In(OH)3 (R-3), on the r2SCAN structure by HISS → computed band gap 5.64 eV [experiment: In(OH)3 (Im-3): band gap = 5.17 eV]
γ-copper iodide by LDA → lattice constant a 5.864 Å [experiment: a = 6.059 Å (marshite)]
LaFe4Sb12 (Im-3) by revPBE+D3 → lattice constant a 9.012 Å [experiment: a = 9.148 Å (polycrystal, powder X-ray diffraction)]
fluorite-type AuGa₂ by HSE06+D3 → bulk modulus 105 GPa